First-principles data

crystal & space group & case & functional & remark & result & observed \\
\hline
Gd$_2$RhAl$_3$ & P6$_3$/mmc & - & DFT-PBE & - & formation energy from the elements -0.71 eV per atom & - \\
GdCd$_2$ & P6/mmm & - & DFT-r2SCAN & - & formation energy from the elements -0.37 eV per atom & - \\
chalcopyrite AISe & - & - & DFT-r2SCAN & - & crystal density 5.63 g cm⁻³; energy relative to competing phases -43 meV/atom; cohesive energy 3.12 eV per atom & density = 5.81 g/cm³ (chalcopyrite, X-ray), cohesive energy = 3.122 eV per atom (heat of atomization) \\
silicon mononitride & Cmc2$_1$ & - & DFT-r2SCAN & - & net magnetic moment μ 0.00 μB per atom & - \\
Na2Be4SiAs2 & I4/mmm & - & HSEsol & - & formation energy from the elements -0.23 eV per atom & - \\
Li$_2$Y$_3$Mg & R-3m & no spin & DFT-r2SCAN & - & formation energy from the elements 0.11 eV per atom & - \\
6R-CaGe2 & R-3m & - & r2SCAN+rVV10 & - & formation energy from the elements -0.57 eV per atom & - \\
MgMn2O4 & I41/amd & element: Mn & harmonic phonons (r2SCAN+U, with PBE+U's Born charges) & - & lowest q = 0 optical phonon wavenumber at the r2SCAN+U level (negative for an unstable mode) 134 1/cm; r2SCAN+U maximum zone-center phonon frequency without the nonanalytic correction 673 1/cm; min ω$_{ph}$(q) over cell-doubling q (r2SCAN+U, < 0 if imaginary) 93 1/cm; frequency of the most unstable phonon mode from r²SCAN+U (negative, or 0 if all modes are stable) 0 1/cm; maximum phonon frequency (r2SCAN+U) 723 1/cm; r²SCAN+U mean phonon frequency ⟨ω⟩ 385 1/cm & - \\
HfGeS$_3$ & P2$_1$/m & - & HSE06+D3 & - & formation energy from the elements -1.18 eV per atom & - \\
Dy$_2$MgSn$_2$ & P4/mbm & - & DFT-PBE & 4f levels left out & computed bandgap energy 0.00 eV & - \\
AgTaCl$_7$ & Imma & - & r2SCAN+rVV10 & - & formation energy from the elements -1.09 eV per atom & - \\
ZrSnO$_3$ & C2/m & - & DFT-PBE & - & V/N 20.9 A^3/atom & - \\
CsCl-type LaHg & Pm-3m & - & DFT-PBEsol & the magnetic order is undecided & net magnetic moment μ 0.14 μB per atom & - \\
ordered W$_{0.6}$Mo$_{0.4}$Cl$_3$ & R-3 & - & r2SCAN+U+rVV10 & - & V/N 24.1 A^3/atom & - \\
GdAl$_2$ & P6$_3$/mmc & - & DFT-PBE & - & largest atom-resolved magnetic moment 7.15 μ_B; μ$_{0M}$ 1.38 T; modulus of the electron spin polarization P(E$_F$) 30 %; FM stabilisation energy against the most favourable competing order 4 meV per magnetic atom & GdAl2 (Fd-3m): saturation moment per atom = 2.37 μB (printed per Gd atom) \\
calcium magnesium disilicate diopside & - & - & DFT-r2SCAN & - & V/N 11.0 A^3/atom & volume = 10.98 Å³/atom (diffraction) \\
LaTi2Ru2Si & Cmcm & - & the learned potential PET-MAD, at its own relaxed structure and not DFT's & - & V$_0$ (MLIP-relaxed structure) 18.50 A^3/atom; formation energy from a machine learning potential at its own optimized geometries -0.703 eV per atom; energy relative to competing phases from a machine-learning potential at its own optimized geometries 136 meV/atom & - \\
VBrCl & P6$_3$mc & - & r2SCAN+rVV10 & - & formation energy from the elements -1.52 eV per atom & - \\
thallium indium sulfide-III & P6$_3$/mmc & - & r2SCAN+rVV10 & - & formation energy from the elements -0.71 eV per atom & - \\
Li2ZrN2 & P-3m1 & - & DFT-r2SCAN & - & V/N 10.1 A^3/atom & - \\
YUB$_8$ & Cmmm & - & DFT-PBE & - & formation energy from the elements -0.53 eV per atom & - \\
ε-FeO(OH) & Pmn21 & - & r2SCAN+U & - & bulk elastic modulus 145 GPa & bulk modulus = 142.8 GPa (powder, energy-dispersive XRD in a multi-anvil press) \\
SrRu$_3$Ir$_3$As$_4$ & P-6m2 & - & DFT-PBE & - & crystal density 11.86 g cm⁻³; energy relative to competing phases 102 meV/atom; cohesive energy 5.41 eV per atom; N(E$_F$) 0.36 per eV per atom & - \\
HgCdAsBr & Pmma & - & r2SCAN+rVV10 & - & net magnetic moment μ 0.00 μB per atom & - \\